First-principles data

* rock salt LiCl (space group Fm-3m): r²SCAN E_form -2.07 eV/atom [lab value: formation enthalpy -408.8 kJ/mol (cubic, 298 K)]
* Cs3ZnI5 (space group I4/mcm): r2SCAN+rVV10 net magnetic moment μ 0.00 μB/atom
* ZrYGe (space group I4/mmm): r²SCAN atomic volume 23.0 Å3/atom
* Ba2TcO4(CN) (space group Cm): r2SCAN+rVV10 mass per unit volume 5.37 g/cm³, decomposition energy (negative if stable) 225 meV/atom, energy of cohesion 5.79 eV/atom
* RuSc₂PdTe₂ (space group P-4m2): optB86b-vdW E_form -0.87 eV/atom
* TiYO₃Cl (space group P4/nmm): r²SCAN net magnetic moment μ 0.00 μB/atom
* TaSi2 (space group I4/mmm): r²SCAN atomic volume 14.5 Å3/atom [lab value: TaSi2 (P6422): volume 14.47 Å³/atom (diffraction)]
* BeOs₂ (space group I4/mmm): r²SCAN net magnetic moment μ 0.00 μB/atom